crystal  space group  method  volume [Å³ per atom]  experiment
Be5CN2  No. 119  PBE  6.9  -
FeRhAs  No. 62  r2SCAN  14.3  -
Ca2CoMnO5  No. 62  r2SCAN+U  12.1  -
scheelite-type barium molybdate(VI)  No. 88  r2SCANh  16.7  volume = 16.67 Å³/atom (298 K, diffraction)
Cs3ZnCl5  No. 140  r2SCAN+rVV10  33.1  volume = 34.39 Å³/atom (292 K, diffraction)
CsSb2O3Br  No. 42  r2SCAN+rVV10  25.8  -
U3VSb5  No. 193  PBE  24.4  -
Sr2MnO3(OH)  No. 4  r2SCAN+U  12.5  -
Co6Ga5Ge2  No. 166  r2SCAN  12.3  -
V2OsB2  No. 127  r2SCAN  10.0  -
cubic Rb2KFeF6  -  PBE0  17.9  volume = 17.44 Å³/atom (293 K, diffraction)
Rb3Cu2Cl7  Ccce  r2SCAN+rVV10  25.8  volume = 26.95 Å³/atom (diffraction)